First-principles data

Crystal, Space group, Case, Method, Remark, ω_max(Γ) [cm-1], measured
Sr₂SnTiO₆, I4/m, -1.5% biaxial strain in the (100) plane, GGA-PBEsol, without LO-TO splitting, 812, -
MgCu2-type ScFe₂, -, -, GGA-PBEsol, without LO-TO splitting, 345, -
Hf₂SnGeO₈, Cmmm, "+1% biaxial strain in the (001) plane, other dimensions held", GGA-PBEsol, without LO-TO splitting, 756, -
alpha-tungsten monocarbide, -, -1.5% biaxial strain in the (0001) plane, GGA-PBE, without LO-TO splitting, 629, -
NaAgO, I4/mmm, +2% uniaxial strain along [001], GGA-PBE, without LO-TO splitting, 485, -
zinc(II) oxide (ZnO), P4₂/mmc, -, GGA-PBEsol, without LO-TO splitting, 615, "ZnO (P63mc): highest zone-centre phonon 552 cm⁻¹ (the silent B1 mode, at 10 K, by inelastic neutron scattering, on a single crystal)"
B1 lithium hydride, -, -1% biaxial strain in the (111) plane, GGA-PBEsol, without LO-TO splitting, 650, unstrained LiH (Fm-3m): highest zone-centre phonon 592 cm⁻¹ (zone-centre TO phonon)
TaSi4C5, R3m, -, PET-OMat-S (machine-learned potential), without LO-TO splitting, 846, -
lithium cesium chromate (CsLiCrO₄), F-43m, -, PET-MAD-S 1.6 (machine-learned potential), without LO-TO splitting, 914, -
SnGe, C2/m, +0.75% biaxial strain in the (001) plane, PET-OMAD-S (machine-learned potential), without LO-TO splitting, 157, -
MgAg6P4, P-6m2, -, MACE-MPA-0 (machine-learned potential), without LO-TO splitting, 227, -
BaSrTi2O6, I4mm, +3% uniaxial strain along [100], GGA-PBEsol, without LO-TO splitting, 774, -